Simulation summary

Within GGA-PBEsol, pyrite-type PbO2 (Pa-3) (+0.5% biaxial strain in the (001) plane) is found to have an atomic volume of 13 Å^3/atom. In the lab, unstrained PbO2 (P42/mnm) shows a volume of 13.88 Å³/atom (diffraction).